Experiment gives CBrN (Pmmn) a highest zone-centre phonon of 2190 cm⁻¹ (polycrystal, 78 K, Raman). Within rVV10, CBrN (Pmmn, no. 59) (remark: without LO-TO splitting) is found to have a maximum zone-center phonon frequency (no LO-TO splitting) of 2163 cm⁻¹.